cubic CsLiSO₄ in F4̄3m / SevenNet-l3i5 (machine-learned potential) / cell volume per atom 17.7 Å3/atom [experiment: CsLiSO4 (Pnma): volume 16.19 Å³/atom (diffraction)]
stannite-type Cu₂MnSnS₄, +1.5% biaxial strain in the (110) plane / PET-OMat-S (machine-learned potential) / cell volume per atom 20.9 Å3/atom
tetragonal FeRh₂In in P4/mmm, -4.5% uniaxial strain along [100] / r²SCAN / cell volume per atom 14.8 Å3/atom
monoclinic HfSn₃O₈ in C2/m / LDA / cell volume per atom 11.9 Å3/atom